DFT results

| crystal | symmetry | functional | result | experiment |
|---|---|---|---|---|
| orthorhombic Ba₂FeMoO₆ | Cmcm | r2SCAN meta-GGA | mass per unit volume 6.59 g/cm3; energy relative to competing phases 19 meV atom⁻¹; cohesive energy 5.70 eV per atom; electronic density of states at the Fermi level N(EF) 0.22 per eV per atom | - |
| hexagonal FeNiSi | P-62m | r2SCAN meta-GGA | E_form -0.35 eV per atom | - |
| tetragonal Sr₂FeO₃Br | P4/nmm | r2SCAN+rVV10 | theoretical minimum direct band gap 2.07 eV | - |
| rhombohedral LiBeAs | R3m | r2SCAN meta-GGA | mean atomic volume 13.9 Å³/atom | LiBeAs (P4/nmm): volume = 14.57 Å³/atom (diffraction) |
| tetragonal RbCrF₃ | P4/mbm | r2SCAN+U | mass per unit volume 4.22 g/cm3; energy relative to competing phases 34 meV atom⁻¹ | - |
| trigonal LuAcCl₆ | P3 | HSE06 hybrid DFT | theoretical band gap Eg 6.18 eV | - |
| KInTe2 | I4/mcm | r2SCAN, on the structure from r2SCAN+rVV10 | ε∞ (r2SCAN) 6.87 | - |
| PCl5 | P-43m | r2SCAN+D4 | E_form -0.78 eV per atom | PCl5 (P4/n): formation enthalpy = -109.2 kcal/mol |
| trigonal KNi₂TeO₆ | P312 | DFT (PBE) | mass per unit volume 4.14 g/cm3; energy relative to competing phases -2 meV atom⁻¹; cohesive energy 4.21 eV per atom; electronic density of states at the Fermi level N(EF) 0.62 per eV per atom | - |
| MoAl | P4/nmm | DFT (PBE) | mass per unit volume 6.61 g/cm3; cohesive energy 5.09 eV per atom; electronic density of states at the Fermi level N(EF) 0.47 per eV per atom | - |
| tetragonal ZnSO₄ | I-4 | HSE06 hybrid DFT | mean atomic volume 15.8 Å³/atom | ZnSO4 (Pnma): volume = 11.55 Å³/atom (diffraction) |
| orthorhombic YCu₂As₂ | Pnma | r2SCAN meta-GGA | mean atomic volume 18.1 Å³/atom | - |